DFT results

When cubic perovskite RbMgF3 (space group Pm-3m) is calculated with PET-MAD-S 1.6+D3(BJ) (machine-learned potential), the volume per atom is 13.2 Å^3/atom. When ordered W₀.₅Mo₀.₅S₂ (space group No. 6) is calculated with r2SCAN, the calculated band gap Eg is 0.94 eV. Measurements on W0.5Mo0.5S2 (alloy, P63/mmc) find a band gap of 1.4 eV (photoluminescence at ambient conditions). We ran Stillinger-Weber (force field) on wurtzite CdS (space group No. 186) (+1% (0001) biaxial strain) and found that its volume per atom is 25.2 Å^3/atom. Experiment gives unstrained CdS (P63mc) a volume of 25.12 Å³/atom (diffraction). When FePt2 (space group I4/mmm) (on the lattice of FeNi2) is calculated with CHGNet 0.3.0 (machine-learned potential) (remark: without LO-TO splitting), the highest-frequency Γ mode without LO–TO splitting is 358 1/cm. When perovskite-type RbNbO₃ (space group No. 38) (+2% (001) biaxial strain) is calculated with PBEsol, the volume per atom is 13.8 Å^3/atom. In experiments on unstrained RbNbO3 (Amm2), the volume is 13.63 Å³/atom (300 K, diffraction). We ran PBE on RbBe₂BO₃F₂ (space group No. 155) and found that its lowest optical phonon frequency at Γ (imaginary shown as negative) is 72.42 1/cm, its orientationally averaged electronic relative permittivity εr,∞ is 2.187, its mean long-wavelength refractive index is 1.479 and its optical anisotropy Δn (ne − no) is -0.081. Experimentally, it has a size of the birefringence of 0.0751 (single crystal, at 546 nm). We ran PBEsol on RbCaInP2 (space group P-4m2) and found that its elastic tensor component C11 is 50.89 GPa, its elastic tensor component C12 is 20.91 GPa, its elastic tensor component C13 is 10.58 GPa, its elastic tensor component C33 is 38.01 GPa and its elastic tensor component C44 is -2.85 GPa. When PbCaTi2O6 (space group P4/mmm) is calculated with PBEsol, the cell length a is 3.878 Å, the c-axis lattice parameter is 7.767 Å, the volumetric mass density is 6.240 g cm⁻³, the mean nearest-neighbour distance is 2.087 Å, the shortest Ti–neighbor distance in the first coordination shell is 1.902 Å and the longest Ti–neighbour distance in the first coordination sphere is 1.982 Å. We ran PET-MAD-S 1.6 (machine-learned potential) on ZnSe (space group P6422) and found that its volume per atom is 20.6 Å^3/atom. When ZnSe (F-43m) is measured, the volume is 22.76 Å³/atom (diffraction). We ran PBE on wurtzite GaP (space group P63mc) (-1.5% biaxial strain in the (0001) plane, other dimensions held) and found that its hole conductivity effective mass (directional harmonic mean) is 0.258 mₑ, its strain energy per atom is 5.991 meV/atom and its avg. in-plane stress (+ = tension) is -3.173 GPa. Measurements on unstrained GaP (sphalerite, F-43m) find a hole mass of 0.67 m_e. When La2AlNiO6 (space group P4/mmm) (on the lattice of La2TiNiO6) is calculated with PBEsol (remark: doubtful), the electronic DOS in a window of about ±0.2 eV centered on the Fermi energy is 0.106 states/eV per atom, the near-EF spin polarization is 0.63 % and the largest on-site spin moment is 0.175 Bohr magnetons. We ran PBE on Cu2NF (space group P-4m2) (at 5 GPa) and found that its electronic DOS in a window of about ±0.2 eV centered on the Fermi energy is 0.312 states/eV per atom and its average Fermi velocity is 3.580 10⁵ m/s. When tetragonal BaTiO₃ (space group No. 99) (+0.5% (001) biaxial strain) is calculated with PBEsol, the strain energy per atom is 0.543 meV/atom and the avg. in-plane stress (+ = tension) is 1.452 GPa. We ran PBEsol on LaYAl₂O₆ (space group No. 155) and found that its effective mass of electrons is 1.24 mₑ. We ran PBE on KCl (remark: without LO-TO splitting) and found that its highest-frequency Γ mode without LO–TO splitting is 125 1/cm. When it is measured, the highest zone-centre phonon is 145.4 cm⁻¹. We ran PBEsol on In₂Al₂AsSb₃ (space group No. 25) (-1.6% (100) biaxial strain) and found that its cell length a is 4.457 Å, its b is 4.355 Å, its c-axis lattice parameter is 12.17 Å, its volumetric mass density is 5.089 g cm⁻³, its mean nearest-neighbour distance is 2.633 Å and its shortest In–neighbor distance in the first coordination shell is 2.644 Å. When Li₂Cr₃NbO₈ (space group No. 166) is calculated with revPBE (remark: not the ground state), the hole conductivity effective mass (directional harmonic mean) is 2.124 mₑ and the largest on-site spin moment is 2.807 Bohr magnetons. When TiIr₃O₈ (space group No. 65) (-1% [001] uniaxial strain) is calculated with PBEsol (remark: doubtful: the average over energy may be far from the value at the Fermi level itself, and can even change the other way), the electronic DOS in a window of about ±0.4 eV centered on the Fermi energy is 0.405 states/eV per atom. We ran PBE on Zn3InGaO6 (space group R3m) (-1.5% uniaxial strain along [0001]) and found that its volume per atom is 12.2 Å^3/atom. When MoAg (space group No. 65) (+0.8% (001) biaxial strain) is calculated with PBEsol, the electronic DOS in a window of about ±0.2 eV centered on the Fermi energy is 0.668 states/eV per atom, the average Fermi velocity is 5.847 10⁵ m/s, the strain energy per atom is 2.502 meV/atom and the avg. in-plane stress (+ = tension) is 3.167 GPa. When ordered NiSi₀.₂₅Ge₀.₇₅ (space group No. 11) (+1.6% (010) biaxial strain) is calculated with PET-OMat-S (machine-learned potential), the strain energy per atom is 1.747 meV/atom and the avg. in-plane stress (+ = tension) is 1.306 GPa. When SiC (space group No. 156) (+3% strain along the [0001] axis, no transverse cell relaxation) is calculated with PBE, the effective mass of electrons is 0.35 mₑ. Measurements on unstrained SiC (phase not stated) find an electron mass of 0.6 m_e (mean value). We ran r2SCAN on Ag₂CuIn (space group No. 156) and found that its cell length a is 3.014 Å, its c-axis lattice parameter is 8.902 Å, its volumetric mass density is 9.343 g cm⁻³, its mean nearest-neighbour distance is 2.745 Å, its shortest In–neighbor distance in the first coordination shell is 2.752 Å and its longest In–neighbour distance in the first coordination sphere is 3.014 Å. When a 2D sheet of MoSSe (+1% in-plane biaxial strain) is calculated with PBEsol, the calculated minimum vertical band gap is 1.599 eV.